Ta2WN3 (space group P-6) by PW91 → volume 11 Å³/atom
In3BN4 (space group Pm) by GGA-PBE → calculated band gap 0.2 eV
monoclinic HfSi$_3$O$_8$ (space group P2, No. 3) by SevenNet-0 (machine-learned potential) → volume 9 Å³/atom
tetragonal WPbLi$_2$O$_6$ (space group P4/m, No. 83) by GGA-PBEsol → shear modulus (Hill average) 59.44 GPa, Young's modulus (Hill average) 154.8 GPa, elastic constant C11 189.8 GPa, elastic constant C12 105.4 GPa, elastic constant C13 53.72 GPa
Cu2CoSnS4 (space group Fmm2), +3% uniaxial strain along [010], other dimensions held by GGA-PBEsol → largest spin moment on one atom 1.861 μB, energy relative to the unstrained cell 6.134 meV/atom, uniaxial stress, positive in tension 3.830 GPa
tetragonal TlCr$_2$ (space group I4/mmm, No. 139), (001) in-plane biaxial strain of -3% by r²SCAN → density of states within about 0.2 eV of the Fermi level 0.766 states/eV per atom, mean Fermi velocity 3.525 10⁵ m/s, energy relative to the unstrained cell 15.53 meV/atom, mean in-plane stress, positive in tension -5.255 GPa
SnSi3 (space group R3m), +3% biaxial strain in the (0001) plane by SevenNet-0 (machine-learned potential) → volume 24 Å³/atom
h-BN, uniaxial [11$\bar{2}$0] strain of -3% by rev-vdW-DF2 (remark: doubtful) → hole mass (harmonic mean over directions) 0.953 m_e
LaCrGe3 (space group P63/mmc), +3% uniaxial strain along [11-20], other dimensions held by r²SCAN → net moment 0.4 μB/atom; vs measured: unstrained LaCrGe3 (hexagonal, P63/mmc): saturation moment per atom 0.24 μB (magnetization)
chalcopyrite MgSiAs$_2$ by r2SCAN+D3(BJ) → elastic Debye temperature 347.9 K
tetragonal Gd$_2$O$_3$ (space group P$\bar{4}$m2, No. 115) by HSEsol → calculated band gap 2.6 eV; vs measured: Gd2O3 (bixbyite, Ia-3): band gap 5.3 eV
hexagonal AlInSe$_3$ (space group P6$_3$/mmc, No. 194) by GGA-PBE → density 5.026 g/cm³, mean distance to the nearest neighbour 2.587 Å, lattice constant a 4.217 Å, lattice constant c 16.25 Å, mean distance from the Se site to its first shell of neighbours 2.684 Å
Sb$_2$Se$_2$Te, free-standing 2D crystal by HSE06+D3(BJ) (remark: doubtful) → electron affinity 4.7 eV
rhombohedral BiAuAsBr (space group R3m, No. 160), uniaxial [1$\bar{1}$00] strain of -0.8% by PBE+D3(BJ) → lattice constant c 19.98 Å, density 8.628 g/cm³, mean distance to the nearest neighbour 2.806 Å, shortest distance from Bi to its first shell of neighbours 2.930 Å, longest distance from Bi to its first shell of neighbours 3.289 Å, mean transverse strain 0.338 %
tongbaite (Cr$_3$C$_2$) by GGA-PBE → lattice constant a 5.480 Å, lattice constant b 2.788 Å, lattice constant c 11.46 Å, density 6.827 g/cm³, mean distance to the nearest neighbour 2.010 Å; vs measured: a = 5.533, b = 2.829, c = 11.472 Å (diffraction, on the paper's own axes), density 6.74 g/cm³ (X-ray)
orthorhombic SnSi$_3$O$_8$ (space group Immm, No. 71) by HSE → calculated band gap 5.2 eV
monoclinic AlIn$_5$N$_4$P$_2$ (space group Cm, No. 8), uniaxial [100] strain of +3.6% by GGA-PBE → lattice constant a 14.29 Å, lattice constant b 3.641 Å, lattice constant c 8.748 Å, density 5.468 g/cm³, mean distance to the nearest neighbour 2.179 Å, shortest distance from Al to its first shell of neighbours 1.894 Å
rhombohedral Ag (space group R$\bar{3}$m, No. 166), external pressure of 2 GPa by WC → density of states within about 0.2 eV of the Fermi level 0.281 states/eV per atom, mean Fermi velocity 12.93 10⁵ m/s
trigonal LiNaS$_2$ (space group P3m1, No. 156) by WC → mean electron mass 0.49 m_e
LiBO2 (space group P21/c), -1.5% biaxial strain in the (001) plane, other dimensions held by r²SCAN → hole mass (harmonic mean over directions) 2.114 m_e
trigonal NbSi$_7$C$_4$Ge$_4$ (space group P3m1, No. 156) by LDA (remark: doubtful: it includes the strain energy of another functional's geometry) → energy of formation 0.2 eV/atom
monoclinic MnIr (space group C2/m, No. 12), (001) in-plane biaxial strain of +1.5% by vdW-DF-cx → density of states within about 0.4 eV of the Fermi level 0.900 states/eV per atom, largest spin moment on one atom 2.811 μB
trigonal PdFe (space group P3m1, No. 156) by PET-OMat-S (machine-learned potential) → energy of formation 0.0 eV/atom
trigonal PdTe$_2$ (space group P$\bar{3}$m1, No. 164), external pressure of 6 GPa by BLYP → density of states within about 0.2 eV of the Fermi level 0.544 states/eV per atom